Computed values

orthorhombic Sr5(BO3)3Br (space group C222_1) by HSE -> theoretical band gap 5.6 eV
CaBe2Ge2-type SrPd2Sb2 by r²SCAN -> volume 23 Å³/atom
Nowotny–Juza lithium zinc nitride by r²SCAN -> net magnetic moment 0.0 μB/atom
trigonal Sc2In4O9 (space group P-3c1) by GW (G0W0@r2SCAN) -> theoretical band gap 4.4 eV
tetragonal Mn3Al5 (space group I4/mmm) by r²SCAN -> volume 14 Å³/atom
(10-2) double perovskite calcium orthotellurate surface by r2SCAN+rVV10 -> surface energy 1.4 J/m2
HfW7 (space group Im-3m) by r²SCAN -> shear modulus 130 GPa, Young's modulus 340 GPa
(011) orthorhombic Y3MgN surface (space group Imma) by r²SCAN -> surface energy 1.4 J/m2
(0001) hexagonal CoIr surface (space group P-6m2) by r²SCAN -> surface energy 2.2 J/m2
Ti2AlB6 (space group P6/mmm) by r²SCAN -> formation energy -0.7 eV/atom
Na3PdIn3O8 (space group C2/m) by r²SCAN -> bulk modulus 89 GPa
PbSb2O6-type SrSb2O6 (space group P-31m) by r²SCAN -> bulk modulus 102 GPa
Bi2Au4O5 (space group Pnna) by r²SCAN -> density 11.47 g/cm³, energy above competing phases 127 meV/atom, cohesive energy 3.49 eV/atom
Bi2GeTe4 (space group R-3m) by r2SCAN+D4 -> volume 33 Å³/atom; vs observed: volume = 29.61 Å³/atom (diffraction)
Pt9Cu3B5 (space group P-62m) by r²SCAN -> net magnetic moment 0.0 μB/atom
niccolite (nickel arsenide), (11-20) surface plane, spin-restricted by r²SCAN -> surface energy 0.9 J/m2
tetragonal NaZnP (space group P4/nmm) by r²SCAN -> net magnetic moment 0.0 μB/atom
half-Heusler PrPdBi by r²SCAN -> density 9.41 g/cm³, energy above competing phases -118 meV/atom
hexagonal La5Ir19P12 (space group P-62m) by r²SCAN -> density 13.76 g/cm³, energy above competing phases 42 meV/atom, cohesive energy 6.28 eV/atom, states at Fermi level 0.40 per eV per atom
TaGa3 (space group I4/mmm), (101) surface by r²SCAN -> work function 4.3 eV
cubic LiPtH3 (space group Pm-3m) by r²SCAN -> formation energy -0.4 eV/atom
orthorhombic HfMoAl (space group Amm2) by r²SCAN -> formation energy -0.4 eV/atom
cubic MoIr7 (space group Fm-3m) by r²SCAN -> density 20.93 g/cm³, energy above competing phases 38 meV/atom, cohesive energy 7.05 eV/atom, states at Fermi level 0.72 per eV per atom
CuPN2 (space group I-42d) by r2SCANh -> volume 10 Å³/atom